Zn<sub>4</sub>SSe<sub>2</sub>Te (P3m1)
functional: HSE03
theoretical lowest direct band-gap energy E<sub>dir</sub>: 1.244 eV

BaAs<sub>2</sub> (P6/mmm)
functional: PBE
remark: doubtful
Fermi-surface average of v<sub>F</sub>: 3.871 10⁵ m/s

HfZrNi2Al2 (Amm2), +2% biaxial strain in the (001) plane
functional: PBEsol
cell volume per atom: 15.7 A^3/atom

layered Li<sub>2</sub>MnO<sub>3</sub> (C2/m), +3% (001) biaxial strain
functional: LDA
remark: doubtful
electron effective mass: 4.14 m_e

Ni3Ag3Sn2 (R3m)
functional: LDA
theoretical E<sub>g</sub>: 0.00 eV

Pb<sub>2</sub>HfSnO<sub>6</sub> (I4mm), lattice parameters set to Pb<sub>2</sub>HfTiO<sub>6</sub> values
functional: PBEsol+U
harmonic mean of the directional hole effective masses: 0.554 m_e

K<sub>2</sub>TlVF<sub>6</sub> (Fm-3m)
functional: PBE
density of states within about 0.2 eV of the Fermi energy: 0.762 states/eV per atom
electron spin polarization in an energy window around E<sub>F</sub>: 100 %
highest spin magnetic moment among all atomic sites: 1.852 μ_B

Li<sub>4</sub>BaN<sub>2</sub> (I4<sub>1</sub>/amd)
functional: MACE-MPA-0 (machine-learned potential)
polycrystalline shear modulus in the Voigt-Reuss-Hill approximation: 21.42 GPa
polycrystalline Young's modulus (Hill): 55.39 GPa
elastic stiffness constant C<sub>11</sub>: 90.98 GPa
elastic stiffness constant C<sub>12</sub>: 16.98 GPa
elastic stiffness constant C<sub>13</sub>: 20.48 GPa
elastic stiffness constant C<sub>33</sub>: 105.4 GPa

CsH<sub>2</sub>PO<sub>4</sub> (CDP) (P2<sub>1</sub>/m), -1.5% (001) biaxial strain
functional: HSE06@PBE
theoretical E<sub>g</sub>: 6.96 eV

PbCdSeTe (R3m)
functional: AM05
E<sub>f</sub>: -0.39 eV atom⁻¹

Sn<sub>2</sub>Cu<sub>5</sub>Te<sub>7</sub> (C2), -1% [001] uniaxial strain
functional: PBEsol
density of states within about 0.4 eV of the Fermi energy: 0.269 states/eV per atom
total energy per atom referenced to zero strain: 0.305 meV per atom
σ (uniaxial, tension positive): -0.405 GPa

CsCl-type iron monoaluminide
functional: LDA
elastic stiffness constant C<sub>12</sub>: 151.9 GPa
elastic stiffness constant C<sub>44</sub>: 158.9 GPa
highest spin magnetic moment among all atomic sites: 0.674 μ_B
Hill-averaged Poisson ratio: 0.255
isotropic aggregate V<sub>P</sub>: 7.691 km s⁻¹
transverse elastic wave velocity in the polycrystal: 4.409 km s⁻¹
measured: ordered moment 0 μB (for Fe)

CaS<sub>2</sub> (calcium disulfide) (I4/mmm)
functional: TPSS
theoretical E<sub>g</sub>: 1.42 eV

hcp iron (P6<sub>3</sub>/mmc)
functional: RPBE
cell volume per atom: 10.5 A^3/atom
measured: Fe (Im-3m): volume 11.84 Å³/atom (diffraction)

PbSnZr2O6 (P4/mmm)
functional: PBEsol
E<sub>f</sub>: -2.43 eV atom⁻¹

Ir2Ni6GeSi3 (Pm)
functional: PBEsol
remark: doubtful: the average over energy may be far from the value at the Fermi level itself, and can even change the other way
density of states within about 0.4 eV of the Fermi energy: 0.437 states/eV per atom